## 2H-AgGaO2(10-10) surface in #194
DFT (r2SCAN) results
surface energy: 0.85 J/m2

## DyGeMn in #62
DFT (r2SCAN) results
remark: 4f moments left out
net moment: 0.00 μB/atom

## Cu3Hf5 in #123
DFT (r2SCAN) results
remark: the magnetic order is undecided
net moment: 0.05 μB/atom

## As2O7Tl4(112) surface in #15
r²SCAN+rVV10 results
surface energy: 0.38 J/m2

## AlNOZn in #26, temperature: 300, carriers: holes, doping: 19
DFT (r2SCAN) results
longitudinal modulus, as AMSET was given it: 259 GPa

## Al8SiO14 in Pmc21, (110) surface
r²SCAN+rVV10 results
ionization energy: 6.51 eV

## Ga2Se6Zn3 in #146
hybrid DFT (HSE06) results
least vertical distance from the electrons' band to the next, near its edge, in HSE06, up to 5 eV: 0.91 eV

## Ba4O12Ti3Zr in #107
r²SCAN with the gap of HSE06, with independent particles results
highest principal refractive index at 633 nm: 2.26

## La2Li3Ni2 in #65
anisotropic Eliashberg theory in r²SCAN results
superconducting temperature by anisotropic Eliashberg theory in r2SCAN, with any correction for spin-orbit coupling: 2.3 K

## Se2Zr in #164
QSGW results
least direct gap by QSGW: 1.92 eV
experiment: smallest direct gap = 1.61 eV

## BaO6Ta2 in #55
Slack's formula on r²SCAN's elastic constants results
lattice thermal conductivity at 300 K by Slack's formula: 5.4 W/(m K)

## CeO3Sr in #62
r²SCAN+rVV10 results
density: 5.80 g/cm³
energy above competing phases: 27 meV/atom
cohesive energy: 6.44 eV/atom
experiment: density = 5.81 g/cm³ (orthorhombic perovskite, 298 K, theoretical density from lattice parameters, X-ray diffraction)

## orthorhombic Ba2O4Si, gap: HSE06, wavelength: 589, thickness: 500
r²SCAN with independent particles and HSE06's gap, at 589 nm results
refractive index at 589 nm, if that lies below the direct gap: 1.817
birefringence at 589 nm, if that lies below the direct gap: 0.025

## HgNaSr in #139
r²SCAN+rVV10 results
net moment: 0.00 μB/atom

## Al9BO18SrZr in #176
Boltzmann equation in r²SCAN results
share of the lattice thermal conductivity that is tunnelling between modes at 300 K by the Boltzmann equation in r2SCAN: 14.19 %
ratio of the best direction's lattice thermal conductivity to the worst's at 300 K by the Boltzmann equation in r2SCAN: 1.35
lattice thermal conductivity in its worst direction at 300 K by the Boltzmann equation in r2SCAN: 6.34 W/(m K)
mean width of the phonons, as a share of their frequency, in r2SCAN at 300 K: 1.2 %
mean lattice thermal conductivity in r2SCAN at 300 K: 7.08 W/(m K)

## Ba5Bi3 in #193
r²SCAN+rVV10 results
theoretical least direct gap: 0.17 eV
theoretical band gap with spin-orbit coupling: 0.00 eV